Computed values

Q: What does MS-B86bl give for AgCsBr2 (100) (space group P4/nmm) (slab thickness = 10.4 Å)?
A: The EA is 2.68 eV.

Task: estimate the HSE06 result for the point defect Ge_As in ordered KCaP0.5As0.5 (space group P4mm) (substituted fraction x = 1/4) (remark: doubtful: it includes the strain energy of another functional's geometry).
Answer: energy of substitution 2.73 eV

Q: What does r2SCAN give for Sn4InCu2Au (10-10) (space group P-3m1) (slab thickness = 11.3 Å)?
A: The average nearest-neighbour interatomic distance is 2.676 Å, the slab thickness between the outermost nuclei is 9.951 Å and the minimum nearest-neighbour distance is 2.629 Å.

Q: What does r²SCAN+rVV10 give for ZnCuAs (110) (space group F-43m) (slab thickness = 8.1 Å) (remark: doubtful)?
A: The vacuum work function is 4.58 eV.

Task: estimate the r²SCAN+SOC result for Ta3Ti3Si4 (space group C2).
Answer: average DOS within approximately ±0.4 eV of the Fermi level 0.341 states/eV per atom

Q: What does HSE06 give for the neutral point defect Cu_Ag (site 2 of 4) in Cu2Ag7 (space group C2/m) (Cu-rich limit, 36-atom supercell) (remark: doubtful: it includes the strain energy of another functional's geometry)?
A: The formation energy is 0.24 eV.

Q: What does r2SCAN give for ordered RbTe0.5Se0.5S2 (space group P1)?
A: The Hill shear modulus is 6.81 GPa, the isotropic Young's modulus in the Voigt–Reuss–Hill (VRH) scheme is 18.02 GPa, the maximum zone-centre vibrational frequency of the computational cell is 475.6 cm-1, the alloy formation enthalpy from the P1 parent compounds RbSeS2 and RbTeS2 is -16.08 meV per atom, the Poisson's ratio (Hill) is 0.324 and the polycrystalline longitudinal sound velocity is 2.811 km/s.

Q: What does TASK give for ordered Ga0.75Al0.25N (space group Pmm2)?
A: The calculated largest energy gap near the Fermi level is 3.406 eV and the calculated energy of the lowest unoccupied state relative to the highest occupied state is 3.406 eV.
When Ga0.75Al0.25N (alloy, P63mc) is measured, the band gap is 3.95 eV (film, 106 nm, 300 K, spectroscopic ellipsometry).

Task: estimate the PBEsol result for the point defect As_Ge in Ta3GeN (space group Cmcm) (substituted fraction x = 1/6).
Answer: energy of substitution 0.11 eV

Q: What does TM give for SrRa2Po3 (10-10) (space group P-3m1) (slab thickness = 8.7 Å) (remark: doubtful: it includes the strain energy of another functional's geometry)?
A: The surface energy γ is 0.62 J m⁻².

Q: What does PBEsol+SOC give for Ga4Cr2Sc (space group I4/mmm)?
A: The average DOS within approximately ±0.2 eV of the Fermi level is 0.618 states/eV per atom, the largest local spin magnetic moment μ_spin is 0.282 μB and the maximum absolute local orbital moment is 0.006 μB.

Task: estimate the HSE06 result for Cu5Rh (100) (space group Cmmm) (slab thickness = 5.5 Å).
Answer: vacuum work function 4.65 eV

Q: What does PBEsol give for GaZnFe4 (100) (space group C2/m) (slab thickness = 3.5 Å)?
A: The surface energy γ is 2.63 J m⁻².

Q: What does PBEsol give for a neutral Al vacancy (site 1 of 2) in Al2TaNbO8 (space group Cm) (36-atom cell)?
A: The calculated largest energy gap near the Fermi level is 3.346 eV and the calculated energy of the lowest unoccupied state relative to the highest occupied state is 0.029 eV.

Q: What does optB88-vdW give for the point defect As_Si (site 3 of 5) in ordered W0.6Mo0.4Si2 (space group I4/mmm) (5% As doping)?
A: The average DOS within approximately ±0.4 eV of the Fermi level is 0.163 states/eV per atom.

Q: What does rVV10 give for ZnNbSc2 (110) (space group P4/mmm) (slab thickness = 6.5 Å)?
A: The average DOS within approximately ±0.2 eV of the Fermi level is 1.113 states/eV per atom.